Crystal  Symmetry  System  experiment  Method  Volume per atom [Å^3/atom]
AlSrF6  Fm-3m, cubic  -  -  hybrid DFT (HSE06)  19
AgPd6Pt  Fm-3m, cubic  -  -  SevenNet-l3i5 (machine-learned potential)  16
ScGeO  P4/nmm, tetragonal  -  -  hybrid DFT (HSE06)  14
ZnMgO2  P63mc, hexagonal  -  -  PET-MAD-S 1.6 (machine-learned potential)  12
La4O4TeS  Cmmm  +1.6% biaxial strain in the (100) plane  -  DFT (r2SCAN)  22
Mg2SiO4  Cmc21  -  Mg2SiO4 (Pnma): volume 10.33 Å³/atom (298 K, diffraction)  r2SCAN+D4  9
Bi2AuGa  R3m, rhombohedral  external pressure of 6 GPa  -  hybrid DFT (HSE06)  28
Lu2YF3Br6  C2/m, monoclinic  -  -  r2SCAN+D3(BJ)-ATM  28